Computed values

| Crystal | Symmetry | System | experiment | Theory | Remark | Result |
|---|---|---|---|---|---|---|
| NiSe | F-43m | on the lattice of CuSe | - | DFT-LDA | - | magnetization M 0.00 μB per atom |
| fluorite-type CoSi2 | Fm-3m | at 5 GPa | CoSi2 (Fm-3m) at ambient pressure: volume 12.87 Å³/atom (diffraction) | DFT-LDA | - | volume 11.9 Å³/atom |
| HgTe6Zn5 | Cm, No. 8 | (100) plane strained biaxially by -3%, remaining dimensions unchanged | - | r²SCAN | - | avg. NN distance rNN 2.602 angstrom; shortest center-to-vertex distance in the Te coordination polyhedron 2.577 angstrom; maximum first-shell bond length around tellurium 2.769 angstrom |
| S6Sn2Ti | P-3m1, No. 164 | - | - | PET-OMat-S+D3(BJ) (machine-learned potential) | - | ΔHf -0.80 eV atom⁻¹ |
| 14H-CSi | - | (0001) in-plane biaxial strain of +1.6% | unstrained CSi (P3m1): volume 10.35 Å³/atom (diffraction) | Tersoff (force field) | - | volume 10.4 Å³/atom |
| Al2Ir | I4/mmm, No. 139 | - | - | r²SCAN | - | mass density 9.634 g/cc; avg. NN distance rNN 2.622 angstrom; lattice constant a 3.243 angstrom; unit cell dimension c 8.072 angstrom; mean Ir-site bond distance (CN = 14) 2.824 angstrom |
| GaIn3N4 | P-43m | - | - | GGA-PBEsol | - | minimum optical phonon frequency ω_min at the Γ point (imaginary modes negative) 118.0 1/cm |
| ordered Ge0.75Si0.25O2 | C2, No. 5 | (001) in-plane biaxial strain of +1% | - | r²SCAN | - | theoretical minimum direct band gap 4.464 eV |
| AlGaP2 | P-4m2 | P-4m2 order with 67% unlike pairs | - | SevenNet-l3i5 (machine-learned potential) | - | volume 20.8 Å³/atom |
| ordered Ga0.75Al0.25Sb | R3m, No. 160 | - | - | GGA-PBEsol | - | ΔHf -0.12 eV atom⁻¹ |
| CoMoNbRu | Pmmm, No. 47 | (100) in-plane biaxial strain of +1% | - | GGA-PBEsol | - | density of states within about 0.2 eV of the Fermi energy 1.061 states/eV per atom; mean carrier speed at the Fermi energy 4.438 10⁵ m/s; E(ε) − E(0) 2.138 meV/atom; ⟨σ∥⟩ (tension positive) 2.675 GPa |
| Hf2Mg3O7 | Cmc2_1, No. 36 | - | - | MACE-MPA-0 (machine-learned potential) | - | minimum optical phonon frequency ω_min at the Γ point (imaginary modes negative) -66.99 1/cm |
| BiLiO2 | P4mm, No. 99 | (100) in-plane biaxial strain of +4.5% | - | r2SCAN+D4 | - | theoretical bandgap energy 1.79 eV |
| SnSi2O6 | C2 | - | - | PBE+U | - | theoretical minimum direct band gap 3.410 eV |
| ClPPbV | - | isolated sheet | - | BLYP | doubtful | workfunction 3.31 eV |
| BaSrTi2O6 | P4/mmm | - | Ba0.5Sr0.5TiO3 (alloy, Pm-3m): optical gap 3.05 eV (film, spin-coated at 5500 rpm on Si(100), annealed 850 C, reflectance Tauc plot) | HSE03 | - | theoretical bandgap energy 3.00 eV |